First-principles data

CsNaAg2Se2 [P-3m1] was studied in PET-OMAD-S (machine-learned potential), where its formation energy from the elements equals -0.62 eV atom⁻¹.
Within GGA-PBEsol, Sn4Si3C [P3m1] (+1.5% biaxial strain in the (0001) plane) is found to have a softest optical mode frequency at q = 0 (negative if unstable) of 42.40 cm⁻¹.
BaSr2Cu6Ga3 [C2/m] was studied in MACE-MPA-0 (machine-learned potential), where its transverse elastic wave velocity in the polycrystal equals 2.036 km/s and its θD from elastic constants equals 240.5 K.
RhPt₂Sn [P4/mmm, #123] (uniaxial [110] strain of -1.2%) was studied in GGA-PBEsol, where its softest optical mode frequency at q = 0 (negative if unstable) equals 100.9 cm⁻¹.
Within HSE06, LuIn₃O₄F₄ [P1, #1] is found to have a calculated bandgap of 3.16 eV.
Ba₃MoO₆ [C2/m, #12] was studied in PET-MAD-S 1.6 (machine-learned potential), where its cell volume per atom equals 16.9 Å^3/atom.
AgInAt₄ [I4̄, #82] ((001) plane strained biaxially by +1.6%) was studied in HSE06, where its calculated bandgap equals 2.21 eV.
Within GGA-PBEsol, Pt₆SiGe₃ [C2/m, #12] (uniaxial [100] strain of +1.6%) is found to have a DOS within ~0.2 eV of EF of 0.375 states/eV per atom, a strain energy of 1.752 meV/atom and a uniaxial stress (tension positive) of 2.152 GPa.
Sn₃TeSe₅ [R3, #146] ((0001) plane strained biaxially by +1.5%) was studied in optPBE-vdW, where its softest optical mode frequency at q = 0 (negative if unstable) equals 51.63 cm⁻¹.
Rh₄Ni [Immm, #71] was studied in r²SCAN, where its a-axis lattice constant equals 2.670 Å, its b equals 3.719 Å, its c-axis length equals 13.23 Å, its density equals 11.89 g/cm³ and its average nearest-neighbour interatomic distance equals 2.593 Å.
Within GGA-PBEsol, BiVO₄ [C2, #5] is found to have a cell volume per atom of 15.0 Å^3/atom. Measurements on BiVO4 (Pbcn) find a volume of 13.51 Å³/atom (diffraction).
Ti2CoAl3 [R-3m] (at 2 GPa) was studied in r²SCAN, where its softest optical mode frequency at q = 0 (negative if unstable) equals 119.5 cm⁻¹.
Within HSE06, Zr₂GeN [P6₃/mmc, #194] is found to have a cell volume per atom of 15.7 Å^3/atom.
FePdPt₂ [P4/mmm, #123] (uniaxial [110] strain of +0.75%) was studied in r²SCAN (remark: without LO-TO splitting), where its highest phonon wavenumber at q = 0 (without LO–TO splitting) equals 215 cm⁻¹.
Be₃Zn₂Se₅ [R3m, #160] was studied in MACE-MPA-0+D3(BJ) (machine-learned potential), where its Hill-averaged shear modulus GH equals 34.20 GPa, its isotropic Young's modulus in the Voigt–Reuss–Hill (VRH) scheme equals 89.31 GPa, its C11 equals 125.8 GPa, its C12 equals 52.19 GPa, its C13 equals 44.97 GPa and its C33 equals 155.1 GPa.
Within HSE12s, Cl [P2₁/c, #14] (under 4.5 GPa pressure) is found to have a calculated bandgap of 3.68 eV.
BeCdSn₂P₄ [I4̄, #82] was studied in TASK, where its directional harmonic mean hole mass ⟨1/mh*⟩⁻¹ equals 0.240 m_e.
Within r²SCAN, B₃N₂P [I4̄m2, #119] (under 5 GPa pressure) is found to have a softest optical mode frequency at q = 0 (negative if unstable) of 369.0 cm⁻¹, a lattice thermal conductivity (κxx + κyy + κzz)/3 at 300 K of 207.0 W/(m·K), a κ_lat ⊥ c at 300 K of 232.6 W/(m·K) and an isotopically pure lattice thermal conductivity κ_pure at 300 K, averaged over x, y and z of 229.4 W/(m·K).
Within GGA-PBEsol, YScO3 [P63/mmc] is found to have a formation energy from the elements of -3.62 eV atom⁻¹.
Tl₂SrPb₂Se₄ [C2/m, #12] was studied in SevenNet-l3i5 (machine-learned potential) (remark: doubtful: it relaxed to a cell whose proportions differ from the given one's by over 8%), where its compression modulus equals 19 GPa.
BaPdBi₂O₆ [R3, #146] was studied in SevenNet-l3i5 (machine-learned potential), where its Hill-averaged shear modulus GH equals 24.77 GPa, its isotropic Young's modulus in the Voigt–Reuss–Hill (VRH) scheme equals 65.90 GPa, its C11 equals 124.3 GPa, its C12 equals 70.99 GPa, its C13 equals 40.51 GPa and its C33 equals 70.78 GPa.
Within GGA-PBEsol, AlScCu₂O₂Te₂ [P4mm, #99] is found to have a cell volume per atom of 15.8 Å^3/atom.
Os₃As₂ [P3̄m1, #164] was studied in SevenNet-0 (machine-learned potential), where its C11 equals 293.2 GPa, its C12 equals 268.7 GPa, its C13 equals 194.8 GPa, its C33 equals 234.4 GPa and its C44 equals 0.13 GPa.
NbWMoSi6 [Fmm2] was studied in LDA, where its formation energy from the elements equals -0.52 eV atom⁻¹.